Computed values

Ba2RuNbO6 (space group P4/mmm), at 7.5 GPa | PBEsol+U | highest spin magnetic moment among all atomic sites 0.748 μ_B
HfZr2VO8 (space group Pmm2) | HSE06 | highest spin magnetic moment among all atomic sites 0.876 μ_B
cubic lithium cobalt fluoride Li4CoF7 (space group F-43m, cubic), +1.5% (001) biaxial strain | LDA+U | highest spin magnetic moment among all atomic sites 3.249 μ_B
cubic potassium chromium silver bromide K2CrAgBr6 (space group Fm-3m, cubic) | revPBE | highest spin magnetic moment among all atomic sites 3.095 μ_B
tetragonal silver cobalt nickel fluoride AgCoNiF6 (space group P42nm, tetragonal) | r²SCAN | highest spin magnetic moment among all atomic sites 2.980 μ_B
manganese bismuth telluride MnBi2Te4, nanosheet | RPBE | highest spin magnetic moment among all atomic sites 4.167 μ_B
monoclinic molybdenum fluoride Mo2F5 (space group C2/c, monoclinic) | r²SCAN (remark: not the ground state) | highest spin magnetic moment among all atomic sites 2.119 μ_B
LiCrSi2O6 (space group C2/c), spins ferromagnetic | r²SCAN (remark: doubtful) | highest spin magnetic moment among all atomic sites 2.387 μ_B [experiment: LiCrSi2O6 (P21/c): ordered moment 2.06 μB (for Cr, by neutron diffraction)]
Na2MnNiO3 (space group P212121) | PBE+U | highest spin magnetic moment among all atomic sites 4.500 μ_B
tetragonal barium manganese antimonide BaMnSb2 (space group I4/mmm, tetragonal), P = 1.5 GPa | PBE0 | highest spin magnetic moment among all atomic sites 4.269 μ_B [experiment: BaMnSb2 (I4/mmm): ordered moment 3.95 μB (for Mn, at 4 K, by neutron diffraction, on a single crystal)]
rhombohedral strontium nickel ruthenium oxide Sr3NiRuO6 (space group R-3c, rhombohedral) | PBE+U | highest spin magnetic moment among all atomic sites 1.760 μ_B
VOBrI, nanosheet, same cell size and shape as NbOBrI | HSE06 | highest spin magnetic moment among all atomic sites 1.138 μ_B
CrTa2O7 (space group Cm) | PBE+U | highest spin magnetic moment among all atomic sites 2.790 μ_B
tetragonal rubidium manganese antimonide RbMnSb (space group P4/nmm, tetragonal), +3% (001) biaxial strain | GGA-PBEsol | highest spin magnetic moment among all atomic sites 3.834 μ_B | average in-plane stress (σxx + σyy)/2 (tensile > 0) 1.286 GPa [experiment: unstrained RbMnSb (P4/nmm): ordered moment 4.22 μB (powder, for Mn, 9.9 K, neutron diffraction)]
rhombohedral copper manganese oxide Cu6MnO8 (space group R-3m, rhombohedral), same cell size and shape as Ni6MnO8 | GGA-PBE (remark: doubtful) | highest spin magnetic moment among all atomic sites 2.381 μ_B
orthorhombic vanadium nickel arsenide VNiAs (space group Pnma, orthorhombic) | GGA-PBE | highest spin magnetic moment among all atomic sites 0.000 μ_B
monoclinic cobalt cadmium oxide CoCdO3 (space group C2/c, monoclinic) | LAK | highest spin magnetic moment among all atomic sites 3.241 μ_B
rhombohedral bismuth iron aluminum oxide Bi2FeAlO6 (space group R3, rhombohedral) | SCAN (remark: not the ground state) | highest spin magnetic moment among all atomic sites 4.104 μ_B
Rb2MnF6 (space group Fm-3m), +1.6% biaxial strain in the (111) plane, other dimensions held | r²SCAN | highest spin magnetic moment among all atomic sites 2.791 μ_B
gadolinium lanthanum bromide GdLaBr6, nanosheet | r²SCAN | highest spin magnetic moment among all atomic sites 6.765 μ_B
monoclinic silver chromium hafnium sulfide AgCrHfS4 (space group P2/m, monoclinic), uniaxially strained by +0.8% along [100] | GGA-PBE | highest spin magnetic moment among all atomic sites 3.170 μ_B
cubic La-Ni-Cd compound La4NiCd (space group F-43m, cubic) | GGA-PBE | highest spin magnetic moment among all atomic sites 0.000 μ_B
rhombohedral Ni3SeO6 (space group R3, rhombohedral), +1% (10-10) biaxial strain | PBE+U (remark: not the ground state) | highest spin magnetic moment among all atomic sites 1.806 μ_B
LiNbO3-type MnTiO3 | GGA-PBEsol | highest spin magnetic moment among all atomic sites 4.068 μ_B [experiment: ordered moment 3.9 μB (for Mn, at 2 K, by neutron diffraction)]